{"formula": "Ta2WMoP4", "sg": "P3m1", "xc": "DFT (r2SCAN)", "average volume per atom [A^3/atom]": 15}
{"formula": "LuSTe3Tl2Y", "sg": "Pm", "xc": "hybrid DFT (HSE06)", "theoretical band gap Eg [eV]": 1.4}
{"formula": "Co2Pd3Pt3", "sg": "Fmmm", "xc": "PET-OMat-S (machine-learned potential)", "Debye temperature from elastic wave velocities [K]": 305.8}
{"formula": "La2PtZn", "sg": "Amm2", "xc": "DFT (LDA)", "D(E) averaged from about 0.2 eV below to about 0.2 eV above EF [states/eV per atom]": 0.935, "avg. Fermi velocity vF [10⁵ m/s]": 2.703}
{"formula": "BN4SbSi", "sg": "R3", "case": "on the lattice of BSiPN4", "xc": "DD-RSH-CAM", "theoretical smallest valence-to-conduction band gap at the same k-point [eV]": 6.650}
{"formula": "SnTi2CGe2", "sg": "I-4m2", "case": "on the lattice of SnSi2CGe2", "xc": "DFT (r2SCAN)", "remark": "without LO-TO splitting", "highest phonon wavenumber at q = 0 (without LO–TO splitting) [cm-1]": 654}
{"formula": "CuSbSr", "sg": "P-6m2", "xc": "DFT (PBEsol)", "E_f [eV per atom]": -0.7}
{"formula": "Ag2Ga2Sc", "sg": "I4/mmm", "xc": "AM05", "D(E) averaged from about 0.2 eV below to about 0.2 eV above EF [states/eV per atom]": 0.656}
{"formula": "hexagonal hafnium diboride", "xc": "DFT (PBEsol)", "ρ(300 K) [μΩ·cm]": 5, "lab value": "resistivity 10 μΩ cm"}
{"formula": "InMnVCl6", "sg": "P312", "xc": "DFT (PBEsol)", "E_f [eV per atom]": -1.1}
{"formula": "KNaTl2I4", "sg": "P2/m", "case": "+1.5% uniaxial strain along [100]", "xc": "hybrid DFT (HSE06)", "theoretical smallest valence-to-conduction band gap at the same k-point [eV]": 3.548}
{"formula": "Ba2Ga2NbO10Ta", "sg": "P-1", "case": "+2.4% biaxial strain in the (001) plane, other dimensions held", "xc": "DFT (r2SCAN)", "theoretical band gap Eg [eV]": 3.5}
{"formula": "TaBiO5", "sg": "P4/n", "xc": "r²SCAN+D3(BJ)", "average volume per atom [A^3/atom]": 14}
{"formula": "Br2ITl", "sg": "P6_3/mmc", "xc": "MACE-MPA-0 (machine-learned potential)", "remark": "doubtful: it relaxed to a cell whose proportions differ from the given one's by over 8%", "E_f [eV per atom]": -0.7}
{"formula": "Co2Sb2TiV", "sg": "P-4m2", "xc": "MACE-MPA-0 (machine-learned potential)", "lowest optical-branch frequency at the BZ center (negative for an imaginary mode) [cm-1]": 108.0}
{"formula": "In2O3", "sg": "Pbcn", "case": "+3% biaxial strain in the (010) plane", "xc": "DFT (PBEsol)", "lowest optical-branch frequency at the BZ center (negative for an imaginary mode) [cm-1]": 88.23}
{"formula": "Be2MgS2Se", "sg": "Cc", "case": "+1.2% uniaxial strain along [001]", "xc": "SG4", "theoretical smallest valence-to-conduction band gap at the same k-point [eV]": 2.795}
{"formula": "GaIrS", "sg": "Pmn2_1", "xc": "GAM", "directional harmonic mean hole mass ⟨1/mh*⟩⁻¹ [mₑ]": 1.169, "GH [GPa]": 61.98, "isotropic Young's modulus in the Voigt–Reuss–Hill (VRH) scheme [GPa]": 148.2, "ν_VRH": 0.196, "longitudinal acoustic velocity (polycrystalline average) [km s⁻¹]": 4.171}
{"formula": "CaVZnF6", "sg": "P312", "case": "+3.6% biaxial strain in the (0001) plane, other dimensions held", "xc": "LDA+U", "maximum local spin moment [Bohr magnetons]": 2.641}
{"formula": "ORb2Se2Zn2", "sg": "C2/m", "xc": "DD-RSH-CAM", "theoretical band gap Eg [eV]": 4.0}
{"formula": "BaTe", "sg": "Pm-3m", "case": "at 3 GPa", "xc": "PET-MAD-S 1.6 (machine-learned potential)", "average volume per atom [A^3/atom]": 35, "lab value": "BaTe (Fm-3m) at ambient pressure: volume 42.62 Å³/atom (diffraction)"}
{"formula": "AlBN2", "sg": "R3m", "case": "-1.5% uniaxial strain along [0001]", "xc": "DFT (r2SCAN)", "remark": "without LO-TO splitting", "highest phonon wavenumber at q = 0 (without LO–TO splitting) [cm-1]": 1191}
{"formula": "AlRh3", "sg": "Pm-3m", "xc": "hybrid DFT (HSE06)", "theoretical band gap Eg [eV]": 0.0}
{"formula": "HgMgP4Pb2", "sg": "I-4", "xc": "PET-MAD-S 1.6 (machine-learned potential)", "average volume per atom [A^3/atom]": 27}
{"formula": "Hf3Pt2SSe9", "sg": "P3m1", "case": "+0.5% uniaxial strain along [1-100]", "xc": "r²SCAN+rVV10", "average transverse strain [%]": -0.133}
{"formula": "B2BrI5", "sg": "Pm", "case": "at 6 GPa", "xc": "optB88-vdW", "theoretical smallest valence-to-conduction band gap at the same k-point [eV]": 1.861}
{"formula": "AuBiO8W2", "sg": "P-1", "xc": "DFT (r2SCAN)", "average volume per atom [A^3/atom]": 14}
{"formula": "N4SiSnZn2", "sg": "I-4", "case": "-1% biaxial strain in the (001) plane", "xc": "DFT (r2SCAN)", "static dielectric constant": 10}
{"formula": "CoMo3", "sg": "Pm-3n", "xc": "LDA+SOC", "D(E) averaged from about 0.2 eV below to about 0.2 eV above EF [states/eV per atom]": 1.303, "maximum local spin moment [Bohr magnetons]": 0.724, "highest atom-resolved orbital moment mL in absolute value [Bohr magnetons]": 0.061}
{"formula": "LiS5Se3", "sg": "P1", "xc": "r²SCAN+D3(BJ)", "remark": "doubtful: this method may have relaxed the cell to another structure than the given one", "average volume per atom [A^3/atom]": 23}
{"formula": "Ta3Nb5Au2", "sg": "Amm2", "case": "at 2 GPa", "xc": "DFT (PBEsol)", "average volume per atom [A^3/atom]": 17}
{"formula": "Pt2CdCu", "sg": "P4mm", "xc": "rev-vdW-DF2", "E_f [eV per atom]": -0.1}